Computed values

Within PET-MAD-S 1.6+D3(BJ) (machine-learned potential), MgZnCd₂Te₄ (#8) is found to have a formation energy per atom of -0.68 eV/atom.

Ti₃NbPdPt (#139) was studied in hybrid DFT (HSE06) (remark: doubtful: the cell and its end members may not have kept one structure), where its enthalpy of mixing ΔH_mix from the P4/mmm end members Ti₃NbPd₂ and Ti₃NbPt₂ equals -19.07 meV per atom.

Within DFT (LDA), HgAl2 (Fm-3m) is found to have a V/N of 19.8 A^3/atom.

Within LAK, Cs2HgSnS4 (C2) (remark: doubtful: it includes the strain energy of another functional's geometry) is found to have a formation energy per atom of -0.92 eV/atom.

Within r2SCAN+rVV10, HfPdAuGa (#216) is found to have a formation energy per atom of -0.58 eV/atom.

Within DFT (r2SCAN), Fe₂Al (#140) is found to have a formation energy per atom of 0.11 eV/atom.

Within DFT-PBEsol, HfZrCN (#25) (remark: without LO-TO splitting) is found to have a highest phonon wavenumber at q = 0 (without LO–TO splitting) of 663 cm⁻¹.

Within MACE-MPA-0 (machine-learned potential), Sr₂Cu (#58) is found to have a V/N of 40.6 A^3/atom.

Within DFT (LDA), HfZr₃SSe₇ (#156) is found to have a V/N of 22.9 A^3/atom.

Within r2SCAN+SOC, V3PtN (Pmmm) is found to have a DOS within ~0.2 eV of E_F of 0.782 states/eV per atom.

Nb₃MoAl₂C₂ (#156) was studied in optB88-vdW (remark: doubtful: it includes the strain energy of another functional's geometry), where its formation energy per atom equals -0.49 eV/atom.

Within PBE0, MgO (+0.8% [110] uniaxial strain) is found to have a calculated min. direct gap of 7.150 eV. When unstrained MgO (Fm-3m) is measured, the band gap is 7.8 eV.

Within DFT (r2SCAN), Ti₂RhPtGa₂ (#187) (ε_biax = +2.4% in the (0001) plane) is found to have an a of 4.494 Å, a c-axis lattice parameter of 5.217 Å, a density of 9.704 g/cm³, a mean NN distance of 2.576 Å, a shortest bond length from Ti to its first coordination sphere of 2.539 Å and a longest Ti–neighbour distance in the first coordination sphere of 2.920 Å.

Within PET-MAD-S 1.6 (machine-learned potential), Rb₂SrSnTe₄ (#121) is found to have a second-order elastic constant C44 of 3.13 GPa and a Poisson's ratio (Voigt–Reuss–Hill average) of 0.339.

LiO (#189) (external pressure of 3 GPa) was studied in M11, where its calculated min. direct gap equals 11.07 eV. Experiment gives LiO (P63/mmc) at ambient pressure an optical gap of 3.0 eV (powder, 295 K, UV/Vis diffuse reflectance).

Within hybrid DFT (HSE06), MgZrSe₂ (#194) is found to have a calculated energy band gap of 0.69 eV.

V3Zn6Al2Ga (C2/m) (at 4 GPa) was studied in DFT (r2SCAN) (remark: without LO-TO splitting), where its highest phonon wavenumber at q = 0 (without LO–TO splitting) equals 372 cm⁻¹.

Within PET-MAD-S 1.6 (machine-learned potential), CsCuF5 (Immm) is found to have a V/N of 16.1 A^3/atom.

Within DFT-PBEsol, In3AlAs4 (I-42m) is found to have a V/N of 26.7 A^3/atom.

YHf₂N₃ (#164) was studied in hybrid DFT (HSE06), where its calculated energy band gap equals 0.00 eV.

Within CAM-B3LYP, Ba₃MgTe₄ (#221) is found to have a calculated energy band gap of 2.56 eV.

Within DFT-PBEsol, MgCu2S2Se (I-4m2) is found to have a DOS within ~0.2 eV of E_F of 0.583 states/eV per atom, a Hill-averaged shear modulus G_H of 15.67 GPa, a Young's modulus (Voigt–Reuss–Hill average) of 43.98 GPa, a second-order elastic constant C11 of 111.7 GPa, a second-order elastic constant C12 of 49.79 GPa and a second-order elastic constant C13 of 68.57 GPa.

Sc₅Nb₂O₁₂ (#12) (ε_biax = -0.5% in the (100) plane) was studied in DFT (r2SCAN), where its DOS within ~0.4 eV of E_F equals 0.060 states/eV per atom, its total energy per atom referenced to zero strain equals 0.477 meV per atom and its average in-plane stress (σ_xx + σ_yy)/2 (tensile > 0) equals -1.358 GPa.

Within hybrid DFT (HSE06), LiNbPtZn (#216) is found to have a calculated energy band gap of 0.90 eV.